Simulation summary

| crystal | space group | system | theory | remark | volume per atom [Å^3/atom] | measured |
|---|---|---|---|---|---|---|
| ScZr3 | Pmm2 | - | rMS-RPBEl | - | 23.7 | - |
| TiWCoCu | Pmmm | - | DFT-r2SCAN | - | 13.2 | - |
| Cs2Ge2O3 | R-3m | - | r2SCAN0 | - | 23.3 | - |
| SrCuO6I | P312 | +1.5% uniaxial strain along [1-100] | AM05 | doubtful | 14.0 | - |
| Ba2SeH2 | I4/mmm | +0.5% biaxial strain in the (100) plane | DFT-HSE06 | - | 24.4 | - |
| ordered PtS0.5Se1.5 | Cm | - | HSE06+D3(BJ) | - | 18.6 | - |
| CsRb2K3TeS2Se3 | P1 | - | DFT (LDA) | - | 33.9 | - |
| CaRhNiSn2 | I-4m2 | - | DFT-PBEsol | - | 20.5 | - |
| Ga2Al2PSb3 | P3m1 | - | PET-MAD-S 1.6 (machine-learned potential) | - | 26.8 | - |
| ZrTi5Zn2In4 | I4mm | - | PET-OMat-S (machine-learned potential) | - | 18.5 | - |
| zinc-blende indium antimonide | F-43m | +1.5% biaxial strain in the (111) plane | vdW-DF3-opt1 | - | 35.6 | unstrained InSb (F-43m): volume 33.98 Å³/atom (diffraction) |
| ordered Hf0.5Zr0.5S2 | P2/m | - | HSE06+D3(BJ) | - | 21.6 | - |
| tantalum phosphide | I41md | -0.8% uniaxial strain along [110] | revTPSS | - | 15.5 | - |
| NbTiRuC | P-6m2 | - | optB88-vdW | - | 13.4 | - |
| BaSrPb2O6 | Imm2 | - | DFT-r2SCAN | - | 15.3 | - |
| MnFePdGa | F-43m | - | MACE-MPA-0 (machine-learned potential) | - | 13.6 | - |
| CeSnO4 | P4/mmm | -3% biaxial strain in the (001) plane | DFT-HSE06 | - | 11.5 | - |
| Ti2Se | P63/mmc | - | PET-OMAD-S (machine-learned potential) | - | 16.9 | Ti2Se (Pnnm): volume 16.46 Å³/atom (diffraction) |
| Ta4NiAl | I422 | - | r2SCAN+rVV10 | - | 16.1 | - |
| LaAgInGa2 | C2 | - | SevenNet-0 (machine-learned potential) | - | 22.9 | - |
| lead sesquioxide | P21/c | at 8 GPa | DFT-PBEsol | - | 14.3 | Pb2O3 (P21/c) at ambient pressure: volume 15.28 Å³/atom (diffraction) |
| Nb4ZnSnC2 | P-6m2 | - | DFT-r2SCAN | - | 15.2 | - |
| CsAgOsO4 | I-4 | - | MACE-MPA-0 (machine-learned potential) | - | 23.9 | - |
| Nb4B2SnO | P-6m2 | - | MACE-MPA-0 (machine-learned potential) | - | 14.0 | - |